Relaxed structures from a DFT study of Re on Dy's site in Dy2O3 (Ia-3)

They can include metastable forms and reference structures, such as a clean host or a free molecule. Learned potentials proposed many of the starting structures, and made any amorphous part.

A periodic cell (Dy31O48Re, atomic moments summing to 3.8 μB), relaxed in r2SCAN with forces of up to 0.27 eV/Å left:
80
Lattice="0 0 -10.5989 0 10.5989 0 10.5989 0 0" pbc="T T T"
Dy 5.3 0.039 -10.584
Dy 7.94 7.627 -10.596
Dy 2.654 8.331 -10.582
O 3.902 1.492 -9.746
O 6.774 3.937 -9.562
O 1.485 6.712 -9.555
O 9.142 9.242 -9.563
O 9.551 1.517 -9.239
O 1.017 3.833 -9.239
O 6.301 6.841 -9.235
O 6.692 1.052 -9.102
O 3.906 4.28 -9.112
O 9.207 6.359 -9.091
O 4.116 9.294 -9.069
O 1.413 9.629 -9.031
Dy 5.261 2.625 -8.339
Dy 0.002 7.952 -8.277
Re 2.827 0.01 -7.966
Dy 8.307 0.006 -7.956
Dy 2.289 5.305 -7.955
Dy 7.579 5.303 -7.954
Dy 0.002 2.658 -7.634
Dy 5.264 7.981 -7.563
O 1.409 0.992 -6.887
O 4.126 1.315 -6.833
O 9.207 4.253 -6.816
O 3.905 6.324 -6.799
O 6.699 9.559 -6.809
O 6.303 3.768 -6.674
O 1.017 6.776 -6.673
O 9.552 9.094 -6.674
O 1.487 3.899 -6.355
O 9.14 1.368 -6.348
O 6.772 6.674 -6.347
O 3.93 9.1 -6.133
Dy 2.657 2.276 -5.334
Dy 7.942 2.982 -5.313
Dy 5.282 5.291 -5.308
Dy 10.587 5.29 -5.301
Dy 2.64 7.589 -5.29
Dy 7.946 8.286 -5.303
Dy 0.016 10.557 -5.312
Dy 5.304 10.573 -5.33
O 6.803 1.379 -4.253
O 3.786 3.902 -4.285
O 9.1 6.674 -4.254
O 1.491 9.216 -4.222
O 1.055 1.497 -3.977
O 9.535 3.801 -3.94
O 4.249 6.766 -3.91
O 6.361 9.107 -3.927
O 3.933 1.05 -3.84
O 6.664 4.256 -3.812
O 1.346 6.332 -3.79
O 9.239 9.563 -3.819
Dy 5.298 2.651 -2.998
Dy 10.596 7.948 -2.978
Dy 2.325 0.006 -2.658
Dy 7.609 0.004 -2.655
Dy 2.988 5.302 -2.656
Dy 8.274 5.307 -2.656
Dy 10.595 2.662 -2.335
Dy 5.298 7.957 -2.315
O 9.236 1.052 -1.496
O 1.346 4.276 -1.518
O 6.662 6.355 -1.498
O 3.931 9.557 -1.471
O 6.352 1.5 -1.378
O 4.25 3.837 -1.399
O 9.534 6.809 -1.37
O 1.054 9.11 -1.334
O 1.49 1.391 -1.09
O 9.098 3.937 -1.058
O 3.784 6.704 -1.029
O 6.798 9.232 -1.048
Dy 0.013 0.051 -0.003
Dy 7.945 2.325 -0.008
Dy 2.638 3.019 -0.021
Dy 5.281 5.318 -0.002
Dy 10.585 5.318 -0.011

A periodic cell (Dy31O48Re, charge -2, atomic moments summing to 2 μB), relaxed in r2SCAN with forces of up to 0.14 eV/Å left:
80
Lattice="0 0 -10.5989 0 10.5989 0 10.5989 0 0" pbc="T T T"
Dy 5.282 5.338 -10.595
Dy 10.572 5.309 -10.587
Dy 7.969 7.622 -10.578
Dy 2.628 8.328 -10.56
Dy 5.259 0.019 -10.512
O 3.997 1.577 -9.812
O 6.794 3.969 -9.572
O 1.477 6.68 -9.595
O 9.127 9.24 -9.564
O 9.534 1.518 -9.257
O 1.032 3.803 -9.242
O 6.328 6.85 -9.215
O 1.339 9.805 -9.217
O 6.698 1.049 -9.077
O 3.907 4.32 -9.118
O 9.234 6.359 -9.102
O 4.101 9.126 -9.061
Dy 5.259 2.64 -8.314
Dy 0.144 8.049 -8.222
Dy 2.274 5.295 -7.967
Dy 8.307 10.587 -7.955
Dy 7.625 5.319 -7.945
Dy 0.049 2.576 -7.629
Dy 5.269 7.958 -7.56
Re 2.583 9.873 -7.643
O 1.46 0.923 -6.859
O 9.253 4.201 -6.838
O 3.904 6.312 -6.791
O 6.686 9.556 -6.808
O 6.402 3.863 -6.696
O 0.936 6.649 -6.69
O 9.486 9.054 -6.675
O 4.475 1.733 -6.505
O 9.155 1.335 -6.362
O 1.508 3.853 -6.365
O 6.775 6.679 -6.331
O 3.921 9.26 -6.169
Dy 2.545 7.661 -5.433
Dy 0.141 10.463 -5.402
Dy 5.354 0.086 -5.339
Dy 2.707 2.259 -5.345
Dy 7.952 2.97 -5.342
Dy 10.593 5.233 -5.304
Dy 5.274 5.286 -5.31
Dy 7.939 8.284 -5.283
O 9.093 6.635 -4.262
O 6.845 1.396 -4.218
O 3.778 3.924 -4.245
O 1.514 9.182 -4.144
O 1.06 1.455 -3.966
O 9.513 3.775 -3.941
O 1.353 6.332 -3.855
O 4.254 6.812 -3.943
O 6.359 9.128 -3.918
O 3.954 1.035 -3.769
O 6.66 4.248 -3.813
O 9.244 9.516 -3.799
Dy 5.298 2.654 -2.972
Dy 10.597 7.928 -2.986
Dy 2.988 5.345 -2.683
Dy 8.265 5.293 -2.657
Dy 2.322 0.004 -2.64
Dy 7.613 10.591 -2.648
Dy 0.008 2.651 -2.359
Dy 5.284 7.979 -2.32
O 9.205 1.095 -1.535
O 1.347 4.291 -1.545
O 6.661 6.362 -1.503
O 6.34 1.481 -1.36
O 4.265 3.88 -1.404
O 9.534 6.788 -1.375
O 1.024 9.096 -1.359
O 3.925 9.558 -1.437
O 1.475 1.406 -1.095
O 9.091 3.931 -1.064
O 3.789 6.719 -1.039
O 6.803 9.226 -1.032
Dy 10.558 0.038 -0.065
Dy 7.923 2.329 -0.006
Dy 2.659 3.018 -0.036

A periodic cell (Dy31O48Re, charge -4), relaxed in r2SCAN with forces of up to 0.42 eV/Å left:
80
Lattice="0 0 -10.5989 0 10.5989 0 10.5989 0 0" pbc="T T T"
Dy 5.242 5.316 -10.575
Dy 7.918 7.635 -10.566
Dy 5.276 10.55 -10.559
Dy 2.491 2.938 -10.503
Dy 2.641 8.42 -10.47
Dy 0.209 0.153 -10.435
O 3.93 1.458 -9.644
O 6.765 3.934 -9.569
O 1.472 6.721 -9.554
O 9.081 9.232 -9.511
O 4.475 8.9 -9.358
O 9.409 1.557 -9.251
O 0.916 3.985 -9.245
O 6.369 6.757 -9.199
O 6.658 1.041 -9.099
O 3.897 4.304 -9.092
O 9.194 6.341 -9.141
O 1.302 9.454 -8.822
Re 2.352 0.673 -8.742
Dy 5.275 2.641 -8.282
Dy 10.55 7.934 -8.238
Dy 8.286 0.01 -7.965
Dy 2.26 5.303 -7.964
Dy 7.608 5.293 -7.953
Dy 0.247 2.436 -7.792
Dy 5.259 7.991 -7.559
O 1.452 0.763 -6.772
O 9.219 4.305 -6.783
O 3.898 6.298 -6.791
O 6.703 9.561 -6.793
O 6.381 3.839 -6.698
O 1.023 6.759 -6.646
O 9.503 9.062 -6.634
O 4.522 1.688 -6.491
O 9.15 1.355 -6.371
O 1.517 3.88 -6.355
O 6.779 6.666 -6.316
O 4.011 9.04 -6.055
Dy 2.69 2.216 -5.418
Dy 7.983 2.978 -5.364
Dy 0.002 5.24 -5.326
Dy 5.27 5.258 -5.317
Dy 2.658 7.585 -5.281
Dy 7.933 8.28 -5.271
Dy 0.029 10.565 -5.333
Dy 5.298 10.597 -5.329
O 3.77 3.896 -4.261
O 9.113 6.664 -4.254
O 6.86 1.373 -4.222
O 1.483 9.185 -4.226
O 1.012 1.498 -4.018
O 9.508 3.815 -3.954
O 4.261 6.733 -3.898
O 6.378 9.093 -3.886
O 3.921 1.028 -3.798
O 6.657 4.248 -3.825
O 1.361 6.319 -3.767
O 9.236 9.527 -3.778
Dy 5.28 2.628 -3.003
Dy 0.015 7.962 -2.96
Dy 2.297 0.002 -2.665
Dy 8.25 5.317 -2.668
Dy 7.634 0.006 -2.624
Dy 2.99 5.268 -2.612
Dy 10.571 2.658 -2.366
Dy 5.264 7.956 -2.303
O 9.223 1.117 -1.513
O 1.311 4.295 -1.513
O 6.638 6.349 -1.496
O 3.933 9.564 -1.542
O 6.323 1.471 -1.387
O 4.289 3.816 -1.388
O 9.483 6.848 -1.393
O 1.486 1.479 -1.285
O 1.05 9.135 -1.334
O 9.061 3.974 -1.076
O 3.752 6.698 -1.027
O 6.794 9.224 -1.049
Dy 7.911 2.325 -0.032
Dy 10.577 5.375 -0.042

A periodic cell (Dy31O48Re, charge -4, atomic moments summing to 1.7 μB), relaxed in r2SCAN with forces of up to 0.23 eV/Å left:
80
Lattice="0 0 -10.5989 0 10.5989 0 10.5989 0 0" pbc="T T T"
Dy 5.247 5.302 -10.584
Dy 7.923 7.635 -10.565
Dy 5.294 10.536 -10.556
Dy 0.17 0.166 -10.454
Dy 2.487 2.926 -10.473
Dy 2.669 8.356 -10.518
O 3.942 1.436 -9.787
O 6.742 3.918 -9.567
O 1.484 6.701 -9.564
O 9.108 9.255 -9.526
O 4.476 8.858 -9.386
O 9.407 1.568 -9.243
O 0.875 3.993 -9.229
O 6.381 6.749 -9.206
O 6.643 1.033 -9.085
O 3.882 4.331 -9.128
O 9.213 6.372 -9.121
O 1.375 9.466 -8.987
Re 2.348 0.751 -8.576
Dy 5.183 2.607 -8.288
Dy 10.592 7.956 -8.272
Dy 8.282 0.02 -7.96
Dy 2.258 5.274 -7.953
Dy 7.599 5.282 -7.96
Dy 0.209 2.484 -7.752
Dy 5.254 7.981 -7.571
O 9.206 4.303 -6.778
O 3.896 6.292 -6.792
O 6.71 9.547 -6.799
O 1.439 0.813 -6.698
O 6.364 3.844 -6.714
O 1.024 6.777 -6.66
O 9.536 9.082 -6.652
O 9.137 1.356 -6.361
O 4.59 1.683 -6.433
O 1.486 3.908 -6.304
O 6.784 6.666 -6.323
O 4.002 9.043 -6.076
Dy 2.711 2.237 -5.428
Dy 7.955 2.98 -5.366
Dy 5.273 5.256 -5.324
Dy 10.582 5.259 -5.325
Dy 2.66 7.584 -5.284
Dy 7.945 8.28 -5.289
Dy 0.011 10.58 -5.295
Dy 5.306 10.577 -5.314
O 3.78 3.898 -4.261
O 6.87 1.364 -4.21
O 9.106 6.675 -4.246
O 1.483 9.19 -4.227
O 1.021 1.508 -3.992
O 9.501 3.814 -3.952
O 4.259 6.734 -3.902
O 6.396 9.076 -3.889
O 3.926 1.02 -3.791
O 6.656 4.245 -3.825
O 1.354 6.325 -3.767
O 9.24 9.53 -3.779
Dy 5.281 2.619 -2.997
Dy 0.016 7.964 -2.956
Dy 2.298 0.011 -2.67
Dy 8.248 5.317 -2.669
Dy 7.64 0 -2.619
Dy 2.985 5.252 -2.624
Dy 10.572 2.661 -2.359
Dy 5.274 7.949 -2.308
O 9.23 1.104 -1.496
O 1.308 4.284 -1.507
O 6.645 6.353 -1.499
O 3.924 9.559 -1.53
O 6.34 1.464 -1.387
O 4.287 3.815 -1.398
O 9.485 6.848 -1.388
O 1.051 9.146 -1.339
O 1.472 1.453 -1.25
O 9.05 3.972 -1.071
O 3.758 6.678 -1.055
O 6.81 9.211 -1.061
Dy 7.896 2.327 -0.018
Dy 10.574 5.369 -0.037

A periodic cell (Dy31O48Re, charge -3, atomic moments summing to 1 μB), relaxed in r2SCAN with forces of up to 0.21 eV/Å left:
80
Lattice="0 0 -10.5989 0 10.5989 0 10.5989 0 0" pbc="T T T"
Dy 5.253 5.322 -10.575
Dy 7.92 7.631 -10.571
Dy 5.301 10.538 -10.573
Dy 0.188 0.12 -10.46
Dy 2.515 3.006 -10.542
Dy 2.65 8.412 -10.476
O 3.894 1.438 -9.661
O 6.769 3.93 -9.57
O 1.476 6.721 -9.55
O 9.084 9.233 -9.526
O 4.464 8.915 -9.354
O 0.926 3.968 -9.253
O 9.448 1.539 -9.236
O 6.367 6.754 -9.202
O 6.656 1.043 -9.097
O 3.892 4.284 -9.102
O 9.196 6.341 -9.137
O 1.274 9.49 -8.801
Re 2.421 0.621 -8.701
Dy 5.285 2.642 -8.277
Dy 10.55 7.933 -8.239
Dy 8.287 0.001 -7.962
Dy 2.267 5.313 -7.961
Dy 7.611 5.291 -7.957
Dy 0.166 2.52 -7.738
Dy 5.261 7.995 -7.563
O 1.383 0.798 -6.855
O 9.246 4.265 -6.808
O 3.901 6.298 -6.797
O 6.702 9.56 -6.794
O 6.384 3.833 -6.7
O 1.022 6.759 -6.647
O 9.498 9.06 -6.638
O 4.501 1.688 -6.499
O 9.14 1.358 -6.361
O 1.513 3.877 -6.363
O 6.784 6.659 -6.322
O 4.001 9.05 -6.069
Dy 2.698 2.231 -5.402
Dy 7.974 2.973 -5.35
Dy 0.002 5.249 -5.318
Dy 5.274 5.262 -5.319
Dy 2.66 7.591 -5.285
Dy 7.928 8.277 -5.272
Dy 0.02 10.555 -5.335
Dy 5.296 10.597 -5.334
O 3.768 3.895 -4.263
O 9.114 6.66 -4.256
O 6.852 1.376 -4.218
O 1.485 9.194 -4.226
O 1.019 1.49 -4.018
O 9.514 3.81 -3.951
O 4.26 6.735 -3.903
O 6.378 9.1 -3.887
O 3.92 1.032 -3.797
O 6.651 4.245 -3.82
O 1.358 6.321 -3.769
O 9.239 9.533 -3.788
Dy 5.279 2.626 -2.994
Dy 0.01 7.963 -2.962
Dy 2.301 0.006 -2.659
Dy 8.252 5.311 -2.667
Dy 7.639 0.006 -2.629
Dy 2.989 5.281 -2.625
Dy 10.577 2.652 -2.36
Dy 5.266 7.955 -2.309
O 9.243 1.095 -1.495
O 1.326 4.29 -1.501
O 6.637 6.345 -1.497
O 3.935 9.568 -1.537
O 6.337 1.481 -1.38
O 4.25 3.807 -1.372
O 9.486 6.841 -1.393
O 1.043 9.138 -1.325
O 1.494 1.479 -1.234
O 9.073 3.962 -1.075
O 6.796 9.224 -1.052
O 3.753 6.701 -1.026
Dy 7.925 2.318 -0.021
Dy 10.573 5.378 -0.039

A periodic cell (Dy31O48Re, charge -3, atomic moments summing to 2.8 μB), relaxed in r2SCAN with forces of up to 0.27 eV/Å left:
80
Lattice="0 0 -10.5989 0 10.5989 0 10.5989 0 0" pbc="T T T"
Dy 5.264 5.299 -10.59
Dy 7.929 7.629 -10.57
Dy 5.322 10.518 -10.57
Dy 0.144 0.124 -10.473
Dy 2.518 2.988 -10.5
Dy 2.677 8.325 -10.545
O 3.886 1.371 -9.814
O 6.753 3.915 -9.568
O 1.494 6.694 -9.564
O 9.107 9.261 -9.536
O 4.451 8.879 -9.387
O 9.448 1.546 -9.223
O 0.882 3.978 -9.235
O 6.379 6.747 -9.21
O 6.645 1.032 -9.089
O 3.886 4.316 -9.133
O 9.224 6.383 -9.111
O 1.391 9.498 -9.061
Re 2.438 0.822 -8.448
Dy 5.195 2.601 -8.291
Dy 0.015 7.979 -8.283
Dy 7.602 5.287 -7.965
Dy 8.283 0.015 -7.947
Dy 2.266 5.285 -7.948
Dy 0.118 2.587 -7.696
Dy 5.247 7.985 -7.579
O 1.351 0.837 -6.751
O 9.236 4.263 -6.807
O 3.897 6.293 -6.797
O 6.705 9.545 -6.802
O 6.365 3.84 -6.721
O 1.025 6.783 -6.666
O 9.539 9.089 -6.658
O 4.57 1.69 -6.436
O 9.12 1.368 -6.346
O 1.479 3.914 -6.3
O 6.785 6.66 -6.331
O 3.988 9.058 -6.094
Dy 2.711 2.253 -5.404
Dy 7.938 2.981 -5.348
Dy 5.277 5.261 -5.327
Dy 10.582 5.278 -5.314
Dy 2.659 7.593 -5.289
Dy 7.938 8.275 -5.297
Dy 5.302 10.577 -5.316
Dy 10.583 10.576 -5.277
O 3.777 3.893 -4.265
O 9.098 6.669 -4.251
O 6.86 1.368 -4.208
O 1.479 9.201 -4.23
O 1.031 1.502 -3.976
O 9.51 3.807 -3.948
O 4.255 6.735 -3.912
O 6.392 9.079 -3.898
O 3.924 1.023 -3.788
O 6.648 4.245 -3.819
O 1.351 6.324 -3.77
O 9.234 9.529 -3.785
Dy 5.282 2.616 -2.99
Dy 0.009 7.96 -2.962
Dy 2.302 0.009 -2.66
Dy 8.252 5.309 -2.667
Dy 2.985 5.257 -2.638
Dy 7.638 10.596 -2.628
Dy 10.578 2.654 -2.344
Dy 5.283 7.938 -2.321
O 9.241 1.081 -1.484
O 1.324 4.275 -1.494
O 6.65 6.345 -1.5
O 3.927 9.547 -1.53
O 6.353 1.468 -1.381
O 4.25 3.795 -1.38
O 9.491 6.84 -1.39
O 1.047 9.141 -1.35
O 1.483 1.434 -1.176
O 9.064 3.959 -1.067
O 3.768 6.663 -1.064
O 6.816 9.204 -1.07
Dy 7.91 2.321 -0.009
Dy 10.569 5.372 -0.033

A periodic cell (Dy31O48Re, charge -1, atomic moments summing to 2.8 μB), relaxed in r2SCAN:
80
Lattice="0 0 -10.5989 0 10.5989 0 10.5989 0 0" pbc="T T T"
Dy 0.045 0.082 -10.591
Dy 5.274 5.323 -10.589
Dy 7.943 7.623 -10.573
Dy 2.714 8.337 -10.576
Dy 5.352 10.516 -10.57
Dy 2.579 2.969 -10.53
O 3.898 1.329 -9.708
O 6.775 3.924 -9.571
O 9.156 9.255 -9.553
O 1.504 6.763 -9.539
O 4.457 8.881 -9.396
O 9.519 1.532 -9.24
O 0.967 3.924 -9.222
O 6.395 6.741 -9.209
O 6.693 1.046 -9.104
O 3.898 4.251 -9.106
O 9.255 6.401 -9.06
O 1.47 9.77 -9.064
Dy 5.299 2.649 -8.348
Dy 0.043 8.015 -8.276
Re 2.622 0.653 -8.21
Dy 7.618 5.296 -7.956
Dy 8.306 0.011 -7.949
Dy 2.279 5.315 -7.943
Dy 0.06 2.604 -7.652
Dy 5.253 7.968 -7.592
O 4.017 1.509 -6.876
O 9.232 4.236 -6.807
O 3.906 6.288 -6.792
O 6.692 9.563 -6.828
O 1.318 0.883 -6.696
O 6.319 3.749 -6.686
O 1.026 6.798 -6.669
O 9.541 9.091 -6.656
O 9.112 1.365 -6.342
O 1.477 3.911 -6.341
O 6.791 6.639 -6.335
O 3.983 9.039 -6.106
Dy 5.256 10.573 -5.381
Dy 2.607 2.297 -5.289
Dy 7.953 2.982 -5.313
Dy 5.279 5.274 -5.309
Dy 10.576 5.299 -5.311
Dy 2.659 7.588 -5.276
Dy 7.921 8.278 -5.306
Dy 10.554 10.562 -5.243
O 6.786 1.38 -4.275
O 3.783 3.896 -4.258
O 9.089 6.67 -4.25
O 1.471 9.203 -4.219
O 6.327 9.129 -3.955
O 3.916 1.05 -3.867
O 1.014 1.502 -3.929
O 9.536 3.813 -3.929
O 4.259 6.733 -3.904
O 6.657 4.244 -3.802
O 1.346 6.311 -3.77
O 9.199 9.515 -3.779
Dy 5.285 2.63 -2.985
Dy 10.595 7.944 -2.962
Dy 7.596 0.011 -2.67
Dy 2.315 10.596 -2.661
Dy 2.989 5.274 -2.629
Dy 8.264 5.309 -2.65
Dy 10.59 2.68 -2.312
Dy 5.296 7.947 -2.335
O 9.231 1.076 -1.513
O 1.357 4.267 -1.461
O 6.654 6.347 -1.49
O 3.945 9.568 -1.538
O 6.355 1.482 -1.386
O 4.243 3.793 -1.358
O 9.516 6.819 -1.364
O 1.046 9.132 -1.345
O 1.496 1.403 -1.112
O 3.779 6.682 -1.055
O 6.841 9.207 -1.091
O 9.095 3.962 -1.039
Dy 7.937 2.32 -0.021
Dy 10.593 5.361 0.001

A periodic cell (Dy31O48Re, charge +1, atomic moments summing to 2.9 μB), relaxed in r2SCAN:
80
Lattice="0 0 -10.5989 0 10.5989 0 10.5989 0 0" pbc="T T T"
Dy 0.038 0.048 -10.582
Dy 7.955 7.63 -10.588
Dy 2.664 8.324 -10.579
O 6.784 3.934 -9.552
O 9.167 9.245 -9.551
O 3.623 1.309 -9.476
O 1.501 6.707 -9.547
O 9.549 1.504 -9.223
O 1.026 3.828 -9.233
O 6.309 6.833 -9.226
O 6.656 1.058 -9.107
O 3.918 4.235 -9.106
O 9.223 6.374 -9.085
O 4.22 9.26 -9.118
O 1.532 9.649 -9.009
Dy 5.289 2.648 -8.297
Dy 0.032 7.964 -8.278
Re 3.053 0.001 -7.952
Dy 8.296 0 -7.951
Dy 2.303 5.299 -7.951
Dy 7.608 5.3 -7.951
Dy 0.033 2.634 -7.625
Dy 5.289 7.951 -7.606
O 1.533 0.95 -6.894
O 4.221 1.34 -6.785
O 9.223 4.225 -6.818
O 3.917 6.364 -6.797
O 6.655 9.542 -6.795
O 6.309 3.766 -6.677
O 1.026 6.772 -6.67
O 9.549 9.094 -6.679
O 9.167 1.354 -6.351
O 1.502 3.892 -6.355
O 6.784 6.665 -6.351
O 3.622 9.29 -6.428
Dy 2.665 2.275 -5.324
Dy 7.955 2.969 -5.314
Dy 5.291 5.3 -5.299
Dy 10.59 5.279 -5.3
Dy 2.613 7.596 -5.303
Dy 7.956 8.278 -5.301
Dy 0.038 10.551 -5.321
Dy 5.3 10.567 -5.299
O 6.779 1.348 -4.284
O 3.797 3.911 -4.272
O 9.107 6.668 -4.253
O 1.5 9.21 -4.219
O 1.058 1.495 -3.981
O 9.537 3.792 -3.939
O 4.244 6.804 -3.933
O 6.342 9.094 -3.927
O 3.932 1.034 -3.835
O 6.67 4.244 -3.817
O 1.361 6.335 -3.807
O 9.243 9.56 -3.82
Dy 5.295 2.653 -3.003
Dy 10.597 7.944 -2.972
Dy 2.316 0 -2.652
Dy 7.617 0 -2.652
Dy 2.986 5.3 -2.652
Dy 8.28 5.299 -2.652
Dy 10.598 2.655 -2.332
Dy 5.295 7.947 -2.301
O 9.243 1.04 -1.484
O 1.361 4.264 -1.497
O 6.67 6.355 -1.487
O 3.932 9.565 -1.469
O 6.343 1.505 -1.376
O 4.244 3.795 -1.371
O 9.537 6.807 -1.365
O 1.058 9.104 -1.323
O 1.5 1.389 -1.085
O 9.107 3.931 -1.051
O 3.797 6.688 -1.032
O 6.779 9.251 -1.02
Dy 5.301 0.032 -0.005
Dy 7.956 2.321 -0.003
Dy 2.613 3.002 -0.001
Dy 5.292 5.299 -0.005
Dy 10.59 5.32 -0.004

A periodic cell (Dy31O48Re, charge +3, atomic moments summing to 1 μB), relaxed in r2SCAN with forces of up to 0.15 eV/Å left:
80
Lattice="0 0 -10.5989 0 10.5989 0 10.5989 0 0" pbc="T T T"
Dy 7.965 7.62 -10.596
O 6.778 3.932 -9.533
O 1.492 6.733 -9.53
O 9.178 9.241 -9.546
O 3.451 1.205 -9.276
O 9.535 1.505 -9.232
O 1.018 3.848 -9.239
O 6.305 6.834 -9.234
O 6.626 1.061 -9.104
O 3.912 4.178 -9.1
O 9.214 6.372 -9.079
O 4.196 9.294 -9.114
O 1.576 9.697 -8.936
Dy 5.325 2.674 -8.251
Dy 10.584 7.924 -8.259
Dy 8.293 0.002 -7.95
Dy 7.609 5.3 -7.95
Dy 2.306 5.301 -7.95
Re 2.974 10.597 -7.949
Dy 10.583 2.679 -7.642
Dy 5.324 7.929 -7.648
O 1.58 0.901 -6.97
O 4.197 1.307 -6.788
O 9.215 4.231 -6.821
O 3.913 6.421 -6.8
O 6.627 9.542 -6.797
O 6.305 3.768 -6.666
O 1.017 6.753 -6.662
O 9.534 9.096 -6.67
O 3.452 9.391 -6.626
O 9.18 1.362 -6.354
O 1.492 3.867 -6.372
O 6.778 6.669 -6.367
Dy 5.377 0.031 -5.267
Dy 2.678 2.303 -5.298
Dy 7.965 2.982 -5.304
Dy 5.293 5.316 -5.293
Dy 10.582 5.271 -5.294
Dy 2.571 7.564 -5.279
Dy 7.948 8.264 -5.301
Dy 10.59 10.544 -5.284
O 6.795 1.352 -4.285
O 3.797 3.915 -4.272
O 9.112 6.668 -4.252
O 1.524 9.22 -4.243
O 1.07 1.495 -3.991
O 9.539 3.789 -3.933
O 4.233 6.811 -3.936
O 6.34 9.112 -3.93
O 3.95 1.037 -3.842
O 6.664 4.247 -3.818
O 1.373 6.338 -3.82
O 9.249 9.56 -3.813
Dy 5.296 2.666 -2.986
Dy 10.597 7.94 -2.965
Dy 2.333 0.002 -2.651
Dy 7.628 0 -2.65
Dy 2.993 5.301 -2.652
Dy 8.275 5.301 -2.651
Dy 0 2.663 -2.337
Dy 5.297 7.935 -2.316
O 9.248 1.043 -1.491
O 1.373 4.264 -1.482
O 6.664 6.353 -1.482
O 3.95 9.565 -1.463
O 6.34 1.491 -1.373
O 4.233 3.792 -1.367
O 9.54 6.812 -1.369
O 1.071 9.107 -1.313
O 1.523 1.382 -1.059
O 9.111 3.933 -1.052
O 3.797 6.685 -1.031
O 6.794 9.25 -1.017
Dy 10.588 0.057 -0.021
Dy 7.949 2.338 -0.002
Dy 2.572 3.037 -0.025
Dy 5.293 5.287 -0.008
Dy 10.581 5.331 -0.006
Dy 2.678 8.299 -0.004
Dy 5.375 10.572 -0.036
